DFT results

With r²SCAN, we obtain for orthorhombic SnCaO3 a volume of 12.4 Å³/atom. Measurements on it find a volume of 12.42 Å³/atom (diffraction).